formula	symmetry	case	experimental value	method	remark	result
trigonal CsPbInCl₆	P312, No. 149	uniaxial strain ε = -0.8% along [11-20]	-	DFT-PBEsol	-	calculated Eg (direct) 3.523 eV
rhombohedral CuGaW₂O₆	R3, No. 146	+1.6% (0001) biaxial strain	-	DFT-HSE06	-	calculated bandgap energy 0.00 eV
V2CdCl6	C2/m	-	-	rVV10	not the ground state	lowest ω_opt(Γ) (< 0 if imaginary) 45.24 cm-1
rhombohedral In₅As₂Sb₃	R3m, No. 160	(11-20) biaxial strain, ε∥ = +1.5%, ε⊥ = 0	unstrained InAs0.4Sb0.6 (alloy, F-43m): optical gap 0.1 eV (298 K, approximate composition of gap minimum; may be raised by Moss-Burstein shift, optical absorption)	DFT-r2SCAN	-	calculated bandgap energy 0.00 eV
hexagonal aluminum (Al)	P6/mmm, No. 191	-	-	DFT-HSE06	-	lowest ω_opt(Γ) (< 0 if imaginary) -76.21 cm-1
MgLa3Y2	P4/mmm	-	-	DFT-PBEsol	-	elastic modulus C33 41.64 GPa; elastic modulus C44 29.40 GPa; Poisson's ratio from the Hill-averaged bulk and shear moduli 0.298; longitudinal acoustic velocity (polycrystalline average) 3.205 km s⁻¹; vt (polycrystal) 1.720 km s⁻¹; θD^el 180.3 K
TiV2Ru	F-43m	at 3 GPa	-	DFT-HSE06	-	density of electronic states g(E) within roughly 0.2 eV on either side of the Fermi level 0.935 states/eV per atom; ⟨vF⟩ 4.505 10⁵ m/s
LaYCu2In6	Amm2	-	-	r²SCAN+SOC	-	average volume per atom 23.2 Å³ per atom
monoclinic AcZn₂PAsN₃	Cm, No. 8	-	-	DFT-r2SCAN	-	crystallographic density Dx 6.766 g/cm^3; mean nearest-neighbor separation 1.934 angstrom; unit-cell parameter a 7.192 angstrom; b-axis lattice constant 7.197 angstrom; unit-cell parameter c 5.874 angstrom; angle β between the conventional lattice vectors a and c 125.3 °
TaGe2	P6222	-	-	DFT-r2SCAN	-	ΔEf -0.19 eV/atom
monoclinic Sb₂OSSe	C2/m, No. 12	-	-	BEEF-vdW	doubtful	hole effective mass (harmonic mean over directions) 0.760 m_0
orthorhombic TiCoCuAl	Pmmm, No. 47	-	-	EAM (force field)	doubtful: it relaxed to a cell whose proportions differ from the given one's by over 8%	lowest ω_opt(Γ) (< 0 if imaginary) -68.24 cm-1
Rb2KAlF6	P-3m1	-	-	revTPSS	doubtful: it includes the strain energy of another functional's geometry	ΔEf -3.12 eV/atom
rhombohedral C₃H₁₂GaN	R3m, No. 160	-	volume 9.78 Å³/atom (150 K, diffraction)	HSE06+D3	-	average volume per atom 9.3 Å³ per atom
tetragonal Ti₄IrZn₃	P4/mmm, No. 123	-	-	DFT-r2SCAN	-	average volume per atom 15.1 Å³ per atom
tetragonal MgWRh₂	P4/mmm, No. 123	-	-	PET-OMAD-S (machine-learned potential)	-	isotropic shear modulus μ (Hill approximation) 88.94 GPa; VRH Young's modulus 227.7 GPa; elastic modulus C11 327.9 GPa; elastic modulus C12 82.27 GPa; elastic modulus C13 135.6 GPa; elastic modulus C33 205.9 GPa
orthorhombic Co₅Si	Cmmm, No. 65	-	-	DFT-PBEsol	without LO-TO splitting	highest-frequency Γ mode without LO–TO splitting 325 cm-1
trigonal Zr₂SSe₂Te	P3m1, No. 156	at the lattice parameters of Ge₂SSe₂Te	-	BEEF-vdW	doubtful: it relaxed to a cell whose proportions differ from the given one's by over 8%	density of electronic states g(E) within roughly 0.2 eV on either side of the Fermi level 0.309 states/eV per atom
TlSbF4	C2	+2% biaxial strain in the (001) plane, other dimensions held	-	DFT-HSE06	without LO-TO splitting	highest-frequency Γ mode without LO–TO splitting 537 cm-1
Ca2ThS4	Cmmm	-	-	DFT-PBEsol	-	isotropic shear modulus μ (Hill approximation) 26.12 GPa; VRH Young's modulus 64.37 GPa; maximum phonon frequency at Γ (simulation cell) 280.8 cm-1; Poisson's ratio from the Hill-averaged bulk and shear moduli 0.232; longitudinal acoustic velocity (polycrystalline average) 4.364 km s⁻¹; vt (polycrystal) 2.577 km s⁻¹
Mn2P	P4/nmm	-	-	TASK	not the ground state	net magnetic moment μ 1.94 Bohr magnetons per atom
GeSi3	R3m	-1.6% biaxial strain in the (0001) plane	-	GFN1-xTB (tight binding)	-	calculated Eg (direct) 0.903 eV
VIn2F4	I4/mmm	-	-	DFT (LDA)	-	net magnetic moment μ 0.26 Bohr magnetons per atom
cubic Sc₃AlO	Pm-3m, No. 221	-	-	DFT-r2SCAN	-	unit-cell parameter a 4.371 angstrom; crystallographic density Dx 3.537 g/cm^3; mean nearest-neighbor separation 2.367 angstrom; mean separation ⟨d⟩ between aluminum and its 12 closest neighbors 3.091 angstrom